formula, symmetry, system, functional, remark, V/N [Å3/atom], lab value
Y4CNS2, "P2/m, monoclinic", -, HISS, -, 18.1, -
TaNi6Sn, P4/mmm, -, HSE06, -, 12.2, -
SiGe7, "Pmm2, orthorhombic", -, HSE06, -, 22.6, -
SnGe9, R3m, -, GFN1-xTB (tight binding), -, 25.1, -
Sr4ZrPb3O12, P-1, +0.8% biaxial strain in the (010) plane, CHGNet 0.3.0 (machine-learned potential), -, 15.2, -
Sr2SCl2, "P-3m1, trigonal", -, LDA, -, 26.2, -
BAlAs2, "Pmm2, orthorhombic", (001)-plane biaxial strain: +3%, LDA, -, 18.1, -
GaCl2I, "C2/m, monoclinic", -, optPBE-vdW, -, 35.3, -
PrRuSi, "P4/nmm, tetragonal", -, PBEsol, "doubtful: a missing or small moment may come from starting with too little spin, or none", 18.7, volume = 20.15 Å³/atom (diffraction)
BAl4Sb5, "I-4, tetragonal", -, r2SCAN, -, 26.9, -
LaSc3, "P-6m2, hexagonal", -, r2SCAN, -, 27.7, -
Y2Mn2FeCoGe4, C222, -, HSE06, -, 17.8, -
Sn3GeTe4, Pm-3m, -, MACE-MPA-0 (machine-learned potential), -, 31.3, -
WTi2Si6, C222, -, PET-OMAD-S (machine-learned potential), -, 13.6, -
YSbOS2, "P4/nmm, tetragonal", -, MACE-MPA-0+D3(BJ) (machine-learned potential), -, 20.2, -
Ru5PtAl6, "C2/m, monoclinic", -, PBEsol, doubtful: it relaxed to a cell whose proportions differ from the given one's by over 8%, 13.3, -